| Formula | Symmetry | Case | Method | Remark | Result | measured |
|---|---|---|---|---|---|---|
| HfZrS3Te | Cm | sheet, 1 layer | LDA | doubtful | electron work function 5.25 eV | - |
| Ti2SiGe | Pmmm | point defect V_Si⁰, 32-atom supercell, referenced to the pure elements | PBE | doubtful: it includes the strain energy of another functional's geometry | formation energy E_f 1.64 eV | - |
| RbInBr4(0 1 0) surface | P21/c | 3.6 Å thin film | HSE06@PBE | - | E_vac − E_CBM 3.62 eV | - |
| strontiofluorite (SrF2) | - | (1 1 1) slab, 10.1 Å thin film | PBE | - | E_vac − E_CBM 1.39 eV | - |
| Ta2MoCN2(0 1 0) surface | Amm2 | 9.1 Å thin film | PBEsol | - | γ_surf 3.67 J/m^2 | - |
| In4PSb3 | Pmm2 | - | PBE | - | volume per atom 34.0 A^3/atom | - |
| Li2RhPtGa4 | R-3m | point defect V_Li⁰, calculated in a cell of 32 atoms | PBE | - | N(E) within ~0.4 eV of E_F 0.355 states/eV per atom | - |
| CdZnTe2(0 1 0) surface | Cm | 8.8 Å thin film | PBEsol | - | γ_surf 0.28 J/m^2 | - |
| Nb2WMoS8 | Cm | - | optB88-vdW | doubtful | N(E) within ~0.4 eV of E_F 0.436 states/eV per atom | - |
| HfZrN2(1 0 0) surface | Pmmn | 6.3 Å thin film | PBE | - | N(E) within ~0.2 eV of E_F 0.626 states/eV per atom | - |
| TiNbB2 | Amm2 | (010) surface, 9.8 Å film | r²SCAN | - | N(E) within ~0.2 eV of E_F 0.585 states/eV per atom | - |
| Mg2SSe | P4/mmm | - | r²SCAN | - | unit cell dimension a 3.773 Å; unit cell dimension c 5.330 Å; mass density 3.494 g/cc; mean NN distance 2.665 Å; minimum interatomic distance 2.665 Å | - |
| R8 Si | - | - | PBE | - | unit cell dimension a 9.454 Å; unit cell dimension c 5.669 Å; mass density 2.551 g/cc; mean NN distance 2.370 Å; d_min (non-H atoms only) 2.366 Å | Si (diamond cubic, Fd-3m): density 2329 kg/m³ (298 K) |
| CaMnFeAs2 | I-4m2 | - | PBEsol | - | magnetic moment 0.50 μB/atom | - |
| PdAu | R-3m | point defect In_Pd, in-plane biaxial strain of +0.8%, (0001) orientation (pseudocubic {111}), 1-in-16 substitution | PBEsol | - | unit cell dimension a 2.840 Å; unit cell dimension c 13.67 Å; average distance from the impurity site to the 12 nearest atoms 2.843 Å; relative change in mean atomic volume 0.478 % | - |
| Li8HfO6 | R-3 | - | PBEsol | - | unit cell dimension a 5.441 Å; unit cell dimension c 15.33 Å; mass density 4.181 g/cc; mean NN distance 1.926 Å; mean bond length at the Li site for 4-fold coordination 2.012 Å | - |
| tetragonal Fe2As | P4/nmm | (100) surface, 9.2 Å film | r²SCAN | doubtful | electron work function 4.68 eV | - |
| TiNbRu4Al2 | R-3m | (11-20) surface, 6.4 Å film | PBEsol | - | γ_surf 2.73 J/m^2 | - |
| 3C-SiC | F-43m | (110) surface, 4.6 Å film, hydrogen-capped | HSE06 | - | ionisation energy 5.91 eV | - |
| Fe5Co(0 1 0) surface | Cmmm | 8.0 Å thin film | r²SCAN | doubtful: it includes the strain energy of another functional's geometry | γ_surf 2.55 J/m^2 | - |
| Al3N2As(1 0 0) surface | Imm2 | 9.9 Å thin film | r2SCAN+SOC | - | E_vac − E_CBM 3.64 eV | - |
| ScNbO4(0 0 1) surface | I41/a | 5.3 Å thin film | r²SCAN | - | ionisation energy 7.43 eV | - |
| Ta8NbWC10 | P2/m | - | PBEsol | - | N(E) within ~0.4 eV of E_F 0.341 states/eV per atom; energy of mixing ΔE_mix (reference states: Ta4NbC5 and Ta4WC5, both in space group R-3m) -2.404 meV/atom | - |
| B4P3N | - | sheet | HSE06 | - | calculated energy band gap 2.16 eV | - |
| In3GaP3As | Pmm2 | Cd substituting for In (next to 1 As and 3 P), 16.7% Cd | PBEsol | - | unit cell dimension a 4.063 Å; cell length b 8.165 Å; unit cell dimension c 5.895 Å; average distance from the impurity site to the 4 nearest atoms 2.542 Å; relative change in mean atomic volume -0.632 % | - |
| demicheleite-(Cl) (BiSCl) | - | point defect V_Cl⁰, 24-atom supercell, referenced to the pure elements | PET-OMat-S+D3(BJ) (machine-learned potential) | - | formation energy E_f 2.80 eV | - |
| Ga3Al3Sb5P | Cm | - | PET-OMAD-S (machine-learned potential) | - | volume per atom 27.2 A^3/atom | - |
| RuCu2Al6 | P-3m1 | point defect Al_Ru⁰, calculated in a cell of 36 atoms | PW91 | - | N(E) within ~0.4 eV of E_F 0.343 states/eV per atom | - |
| LiGaS2 | R3m | (11-20) surface, 9.0 Å film | HSE06@PBE | - | calculated E_g^dir 2.949 eV | bulk LiGaS2 (orthorhombic Pna21): band gap 4.15 eV (single crystal, optical absorption) |
| Ti3TaSi8 | Amm2 | point defect Sb_Si (next to 4 Si, 1 Ta and 3 Ti), Sb doping level: 6.25% | PBE | - | unit cell dimension a 7.262 Å; cell length b 3.594 Å; unit cell dimension c 13.79 Å; average distance from the impurity site to the 8 nearest atoms 2.726 Å; relative change in mean atomic volume 3.451 % | - |
| Li9Al4(1 1 0) surface | P-1 | 8.7 Å thin film | PBEsol | - | electron work function 3.56 eV | - |
| GeSi2 | C2/m | (100) surface, 17.5 Å film, hydrogen-capped | LDA | - | E_vac − E_CBM 3.96 eV | - |